Calculated properties

At the r2SCAN+U level, VLaNaO4 [Cmcm, no. 63] shows a volume of 12.7 Å³/atom.

According to DFT-r2SCAN, NaBH4 [P63mc, no. 186] has a volume of 9.8 Å³/atom.

According to r2SCAN+U, Cs2CrF4 [Cmce] has a volume of 20.2 Å³/atom.

At the DFT-r2SCAN level, CuErBaS3 [Cmcm, no. 63] shows a volume of 22.7 Å³/atom.

At the DFT-r2SCAN level, CsTcO(OH)F2 [P21/m] shows a volume of 16.1 Å³/atom.

According to DFT-PBE, Heusler GaZrNi2 has a volume of 14.3 Å³/atom. When it is measured, the volume is 14.21 Å³/atom (diffraction).

At the DFT-r2SCAN level, Fe3Ni3Se5S3 [Cm, no. 8] shows a volume of 18.1 Å³/atom.

According to DFT-r2SCAN, BiCs2Cl5 [C2/m, no. 12] has a volume of 35.5 Å³/atom.

At the r2SCAN+rVV10 level, Au5S2Br [Cmme, no. 67] shows a volume of 24.3 Å³/atom.

According to r2SCAN+U, ScFeO3 [R3m, no. 160] has a volume of 11.3 Å³/atom.

At the r2SCAN+D4 level, tetragonal BiOCl [P4/nmm, no. 129] shows a volume of 18.7 Å³/atom. When BiOCl (P4/nmm) is measured, the volume is 18.59 Å³/atom (diffraction).

At the r2SCAN+rVV10 level, SnLiTeI [P3m1, no. 156] shows a volume of 32.2 Å³/atom.

According to DFT-PBE, CrNdB2S [P3m1, no. 156] has a volume of 13.3 Å³/atom.

At the r2SCAN+rVV10 level, MgTe [Pnnm, no. 58] shows a volume of 33.8 Å³/atom. As measured, MgTe (P63mc) has a volume of 32.42 Å³/atom (diffraction).

At the DFT-r2SCAN level, MnBaSi [P4mm, no. 99] shows a volume of 27.8 Å³/atom.

At the DFT-PBE level, half-Heusler FeNbSb shows a volume of 17.6 Å³/atom.

At the DFT-r2SCAN level, Nb2S5 [P21/m, no. 11] shows a volume of 21.8 Å³/atom.

According to DFT-r2SCAN, Eu2PH [R-3m, no. 166] has a volume of 23.1 Å³/atom.

According to r2SCAN+rVV10, ThCs2O3 [Cmc21, no. 36] has a volume of 24.6 Å³/atom.

At the DFT-r2SCAN level, Mn4Tl3F13 [I4/mmm, no. 139] shows a volume of 13.9 Å³/atom.

At the r2SCAN+rVV10 level, AgCsCl2 [C2/c, no. 15] shows a volume of 30.7 Å³/atom. Experiment gives AgCsCl2 (Cmcm) a volume of 29.84 Å³/atom (diffraction).

According to r2SCAN+rVV10, InEuBS4 [P-42c, no. 112] has a volume of 20.9 Å³/atom.

At the DFT-r2SCAN level, PtSb2 [Pnnm, no. 58] shows a volume of 23.8 Å³/atom. Experimentally, PtSb2 (Pa-3) has a volume of 22.28 Å³/atom (diffraction).

At the DFT-r2SCAN level, Co3YSi [P4mm, no. 99] shows a volume of 15.0 Å³/atom.